First-principles data

DD-RSH-CAM gives a substitutional Nb dopant in diamond (carbon) a dNN(Nb–C) at q = +1 of 1.82 Å, a niobium displacement from the lattice site in the +1 charge state of 0.53 Å, a dNN(Nb–C) at q = 0 of 1.86 Å, a niobium displacement from the lattice site in the 0 charge state of 0.10 Å, a dNN(Nb–C) at q = -1 of 1.88 Å and a niobium displacement from the lattice site in the -1 charge state of 0.02 Å.
HISS predicts that an a-Hf0.5Zr0.5O2/a-SiO2 heterojunction (interface no. 1) (remark: one small model of the interface; the same calculation in HSE06 missed its lab check) has a VBM of a-Hf0.5Zr0.5O2 referenced to the VBM of a-SiO2 of 0.89 eV and a conduction band step going from amorphous Hf0.5Zr0.5O2 up to amorphous SiO2 of 1.55 eV.
transition-state theory on r2SCAN+rVV10 predicts that the reaction SiMe3(OMe) → SiMe3* + OMe* (SiMe3(OMe) = methoxytrimethylsilane) on Cu (111), bare (0.88 nm² slab cell, gas phase at 10 Pa) (remark: this method missed its lab check on sticking probabilities; with estimated vibrations) has a log10 of the attempt frequency for reaction from the adsorbed state in s⁻¹ at 250 °C of 11.6 and a base-10 logarithm of the unimolecular rate constant from the adsorbed state in s⁻¹ at 250 °C of -1.5.
r2SCAN+rVV10//rev-vdW-DF2 gives Rh(PF3)4 on Al/Rh-terminated RhAl(110) (remark: the same calculation in rev-vdW-DF2 missed its lab check) an E_form using solid Rh and HF, PH3 and H2 gases as references of -10.23 eV.
ωB97M-V/SMD//B3LYP-D4 with no outer waters gives the monocation [Au(CH4N2S)(H2O)]⁺ in water solution (linear, singlet, ligand bound by 1 S; ligand, in any protonation state: thiourea) a highest occupied molecular orbital (HOMO) energy of -9.312 eV, a lowest unoccupied MO energy (orbital may be spatially diffuse) of 0.464 eV, a Gibbs energy of solvation in a continuum solvent of -272.6 kJ/mol and a dipole moment in the center-of-mass frame of 5.64 D.
r2SCAN + harmonic transition-state theory gives a near-interface Si dangling bond with two C and one N back-bonds at nitrided SiO2 on 4H-SiC(11-20) (0.6 Å into the 4H-SiC from interface 2, total charge 0, reaction: Si• + NH3 → Si-NH2 + H) (remark: one path at one site in one model; the bonds that change differ from those named; only H's modes are counted; no tunnelling; not checked against measurements) a forward kinetic isotope effect, kH/kD, at 125 °C of 5.6, a forward kinetic isotope effect, kH/kD, at 400 °C of 2.8, a H/D KIE for the reverse step at 125 °C of 0.8 and a H/D KIE for the reverse step at 400 °C of 1.1.
r2SCAN-D4/SMD//B3LYP-D4 with 12 explicit outer waters gives the aqueous equilibrium [MoO4]²⁻ + C4H6O6 ⇌ [MoO2(C4H3O6)(OH)(H2O)]²⁻ (ligand, in any protonation state: L-tartrate) (remark: not checked against measurements, and ωB97M-V/SMD's mean absolute error on binding constants is 1.8 log units) a logarithmic equilibrium constant log K at 25 °C of 6.0.
one-shot HSE06 on r2SCAN+rVV10 orbitals and geometries predicts that a freestanding (011)-oriented monoclinic Hf0.5Zr0.5O2 (P21/c) thin film with a thickness of 8 cation layers (Hf/Zr alternating plane by plane, 2×1 in-plane cell, unpassivated) (remark: this method missed its lab check; the k-mesh can miss a band edge) has a mean bulk-based ionization potential (IP) of the top and bottom surfaces of 7.04 eV.
RPBE gives Ag-alloyed Co(0001), with a top-layer Ag fraction of 0.25 (remark: the added element's arrangement is assumed) a d-band center of surface-layer Ag relative to the Fermi level of -4.03 eV.
r2SCAN on r2SCAN+rVV10 geometries gives an F atom (bonded to Si of the surface; F-surface Si 1.58 Å; one of 2 alike) of reacted NF3 (split into N (on Si) and 3 × F (on Si)) on chlorine-passivated Si(100)-2×1 surface with a single Cl on every dimer atom (surface concentration Γ = 0.85 nm⁻²) (remark: other products may be lower) a ground-state partial charge on F from Bader analysis of -0.84 e, a q_Bader(F) with the core hole (hole charge included) of -0.04 e, an increase in the adsorbate's Bader electron population with the core hole (an overestimate of the charge transfer) of 0.24 and an initial-state F 1s CLS range over like atoms (max − min) of 0.07 eV.
RPBE//rev-vdW-DF2 predicts that W(110) with adsorbed CH3C(CH3)NH (remark: the same calculation in rev-vdW-DF2 missed its lab check) has a binding energy to the surface (negative if bound) of -1.01 eV and a reaction energy to form it from the gases CH4, NH3 and H2 of 2.47 eV.
scalar-relativistic PBE0 gives an isolated neutral Ti–Os atom pair (lowest-energy spin-unrestricted solution found) (remark: unlike r2SCAN's) a number of spin-up minus spin-down electrons with the atoms 0.3 Å apart of 2 and a number of spin-up minus spin-down electrons with the atoms 0.35 Å apart of 2.
GGA-PBEsol predicts that Ni at the (10-11)[1-210] symmetric tilt grain boundary of hcp Ru (1 solute atom per 0.66 nm²) (remark: the same calculation in r2SCAN missed its lab check) has a min E_seg vs. substitutional solute in bulk Ru (E_seg < 0: segregation favored) of -0.50 eV.
HSE predicts that Ca on Si's site in Si2ON2 (Cmc21) (remark: a charge may not be stable; the host's gap may be too narrow) has a (-/0) CTL above the VBM of 1.50 eV and a (-/0) CTL below the CBM of 5.10 eV.
ωB97M-V//r2SCAN+rVV10 predicts that the reaction [C4H9S]* + Hf(NEtMe)4 → NEtMe* + [C4H9S]Hf(NEtMe)3 (Hf(NEtMe)4 = tetrakis(ethylmethylamido)hafnium) at a full inhibitor layer of butanethiol (bound by BuSH + OH* → C4H9S* + H2O; 3.3 per nm²) on amorphous HfO2 with 6.7 OH per nm² (1.19 nm² cell) (remark: not checked against measurements; one patch of a glass that a learned potential made) has a reaction energy from the separated reactants to the adsorbed products of -0.64 eV and a ΔE_rxn (separated reactants → separated products) of 0.19 eV.
r²SCAN predicts that Ta (Im-3m) has a bulk modulus K of 201 GPa. Experimentally, Ta (Im-3m) has a bulk modulus of 200 GPa.
ωB97M-V//ωB97X-D3(BJ) gives gaseous HOCH2CH2O (remark: not checked against measurements) an adiabatic electron affinity (EA_a) of 2.18 eV.
a collision-limit estimate on CCSD(T)//PBE0-D3(BJ) gives the gas-phase reaction V(NtBu)(OEt)3 → V(NtBu)(OEt)2 + OEt (remark: not checked against measurements) a log10 of an upper bound on the high-pressure rate constant in s⁻¹ at 200 °C of -19.5, a log10 of an upper bound on the high-pressure rate constant in s⁻¹ at 300 °C of -12.3 and a log10 of an upper bound on the high-pressure rate constant in s⁻¹ at 400 °C of -7.2.
rev-vdW-DF2 predicts that COOH adsorbed on Si-terminated tetragonal WSi2(112) has a nearest surface Si distance from adsorbate O of 1.74 Å, a nearest surface W distance from adsorbate C of 2.23 Å, a nearest surface Si distance from adsorbate C of 2.29 Å, a longest O-C bond length in the adsorbate of 1.33 Å and an O–H bond length in the adsorbate of 1.01 Å.
ωB97M-V/SMD//B3LYP-D4 with 12 explicit outer waters predicts that [Zn(H2O)6]^2+ + NH3 <=> [Zn(NH3)(H2O)5]^2+ + H2O (aqueous) (remark: this method missed its lab check; the method's mean absolute error on like measurements is 1.8 log units) has a log10 K_assoc at T = 25 °C of 5.2 and a ΔG°_rxn(25 °C) of -29.9 kJ/mol.
r²SCAN predicts that Sn-doped Si3Ge (P-4m2, 6.25% of Ge sites substituted, 7.5×10²⁰ cm⁻³) (ordered alloy, neutral dopants in a periodic supercell, undoped r2SCAN lattice parameters) (remark: not checked against measurements) has a mean stress-free linear lattice strain of 0.250 %, a (c − c₀)/c₀ expected on cell optimisation of 0.260 %, a linear strain transverse to c on releasing the cell constraint of 0.246 %, a linear lattice dilation per unit dopant density of 3.32 Å3 and a calculated strain-induced band-gap shift (dopant lattice strain only) of 0.016 eV.
rev-vdW-DF2 on r2SCAN+rVV10 geometries gives one Kr atom in amorphous SiO2 (remark: not checked against measurements; a learned potential made the glass) a solution energy E_sol at the lowest-energy site (gas-phase reference, negative = bound, median over 5 simulation cells) of -0.27 eV.
TASK on r2SCAN+rVV10 geometries gives Mo-site-doped 2H-MoS2 (P63/mmc) with an atomic ratio V/(Mo + V) of 4.17% (7.7×10²⁰ cm⁻³) (layered crystal in bulk form, neutral dopant superlattice, r2SCAN+rVV10 cell parameters of the undoped host, SOC excluded) (remark: the same calculation in HSE06 missed its lab check) a rigid-band c-axis hole optical mass of the dopant-free host at the same carrier concentration of 1.02 m_0 and a Drude optical mass transverse to c for the rigid valence bands of the undoped host with the same number of holes of 0.748 m_0.
PBE0-D3(BJ) predicts that the gas-phase reaction Ga(NMe2)(OH)2 → Ga(OH)2 + NMe2 (remark: not checked against measurements) has a reaction enthalpy for bond cleavage at 298 K of 287.6 kJ/mol and a ΔS(298 K, 1 bar) for the reaction of 177 J/(mol K).